With r²SCAN, we obtain for defect chalcopyrite zinc gallium sulfide (space group I4̄, No. 82) (ε_biax = +2% in the (001) plane) an electron effective mass m* of 0.24 mₑ. With GGA-PBE, we obtain for AlGaN₂ (space group P3m1, No. 156) (ε_biax = -2.4% in the (0001) plane) a calculated E_g (direct) of 2.608 eV. With GGA-PBEsol, we obtain for a sheet of bismuth trisulfide a formation enthalpy of -0.37 eV atom⁻¹. Measurements on unstrained ZnS (F-43m) find a highest zone-centre phonon of 278 cm⁻¹ (at 16 K, by Raman scattering). Calculations on hexagonal zinc(II) sulfide (under uniaxial strain of +0.5% in the [0001] direction) with GGA-PBE (remark: without LO-TO splitting) yield a highest Γ-point phonon frequency of 319 1/cm. With DFT-LDA, we obtain for GaIn₃O₆ (space group R3, No. 146) an electron effective mass m* of 0.18 mₑ. With GGA-PBEsol, we obtain for L10 CuNi a product of resistivity and electron mean free path along the c direction of 8.898 10⁻¹⁶ Ω m². Measurements on WP2 (C2/m) find a volume of 14.60 Å³/atom (diffraction). Calculations on WP2 (space group C2/m) with GGA-PBE yield a V/N of 14.8 Å^3/atom. With r²SCAN, we obtain for hexagonal close-packed zinc metal (ε_biax = +2.25% in the (112̄0) plane) (remark: doubtful) an energy relative to the unstrained structure of 7.260 meV per atom. With GGA-PBE, we obtain for GeSi (space group P6̄m2, No. 187) a G_Hill of 51.31 GPa, a Hill Young's modulus E_H of 125.1 GPa, a C11 of 148.2 GPa, a C12 of 47.13 GPa, a C13 of 25.49 GPa and a C33 of 175.1 GPa. With GGA-PBEsol, we obtain for BaHgAs (space group P63/mmc) a ρ_calc of 7.809 g/cm3, a mean nearest-neighbour (NN) spacing of 3.068 angstrom, an a-axis lattice constant of 4.915 angstrom and a mean bond length between the Hg site and its 3 nearest neighbours of 2.837 angstrom. Experiment gives unstrained LaPt5 (P6/mmm) a volume of 18.42 Å³/atom (diffraction). Calculations on LaPt₅ (space group P6/mmm, No. 191) (under uniaxial strain of -0.8% in the [11̄00] direction) with GGA-PBEsol yield a V/N of 18.2 Å^3/atom. Calculations on InGaAlP3 (space group P3m1) (-0.75% uniaxial strain along [1-100]) with GGA-PBEsol yield a calculated bandgap of 0.88 eV. Calculations on HfTiN2 (space group P4/mmm) (+1.5% biaxial strain in the (001) plane) with GGA-PBEsol yield a perpendicular strain ε_⊥ along the (001) normal of -0.663 %. With revPBE, we obtain for InAl2GaS6 (space group R3) (+2.4% biaxial strain in the (11-20) plane) an electron effective mass m* of 0.16 mₑ. Calculations on Ba₂CoS₄Zn (space group P4/mmm, No. 123) with r²SCAN yield a density of electronic states g(E) within roughly 0.2 eV on either side of the Fermi level of 0.314 states/eV per atom and a spin polarization near E_F of -66.90 %. Calculations on Hf₂Ti₇ (space group Amm2, No. 38) with WC yield a calculated bandgap of 0.00 eV.